{"compound": "Na₂CdI₄", "space_group": "Cmmm, No. 65", "method": "GGA-PBEsol", "compression modulus [GPa]": 12}
{"compound": "CaIrB", "space_group": "P6̄m2, No. 187", "method": "PET-OMat-S (machine-learned potential)", "compression modulus [GPa]": 98}
{"compound": "Mg₂Ge (dimagnesium germanide)", "space_group": "P4/nmm, No. 129", "method": "r²SCAN", "compression modulus [GPa]": 56, "observed": "Mg2Ge (Fm-3m): bulk modulus = 54.6 GPa (single crystal, from measured single-crystal elastic constants)"}
{"compound": "Zr₂TiNi", "space_group": "P4mm, No. 99", "method": "MACE-MPA-0 (machine-learned potential)", "compression modulus [GPa]": 106}
{"compound": "NaIn₂GaF₆", "space_group": "Fm3̄m, No. 225", "method": "PET-MAD-S 1.6 (machine-learned potential)", "compression modulus [GPa]": 53}
{"compound": "Ta₄Rh₄Ga₂BiSb", "space_group": "I4̄, No. 82", "method": "GGA-PBEsol", "compression modulus [GPa]": 181}
{"compound": "BaPdO₃", "space_group": "P6₃22, No. 182", "method": "SevenNet-0 (machine-learned potential)", "compression modulus [GPa]": 79}
{"compound": "AgCuAl₂Se₄", "space_group": "I4̄2m, No. 121", "method": "PET-OMat-S+D3(BJ) (machine-learned potential)", "compression modulus [GPa]": 67}
{"compound": "InAl2P2Sb", "space_group": "Imm2", "method": "GGA-PBEsol", "compression modulus [GPa]": 68}
{"compound": "Co₄Hf₃Ga", "space_group": "Im3̄m, No. 229", "method": "MACE-MPA-0 (machine-learned potential)", "compression modulus [GPa]": 150}
{"compound": "TiNbFe", "space_group": "Imma, No. 74", "method": "GGA-PBEsol", "compression modulus [GPa]": 184}
{"compound": "CsRb2LiF4", "space_group": "Imm2", "method": "PBE0", "compression modulus [GPa]": 27}
{"compound": "MgTiAuZn", "space_group": "F4̄3m, No. 216", "method": "PBEsol+SOC", "compression modulus [GPa]": 114}
{"compound": "Li₂InYSe₄", "space_group": "P2/m, No. 10", "method": "GGA-PBEsol", "compression modulus [GPa]": 45}
{"compound": "FrYO2", "space_group": "P63/mmc", "method": "GGA-PBEsol", "compression modulus [GPa]": 87}
{"compound": "YHfPt₄Al₂", "space_group": "P6̄m2, No. 187", "method": "PET-OMat-S (machine-learned potential)", "compression modulus [GPa]": 146}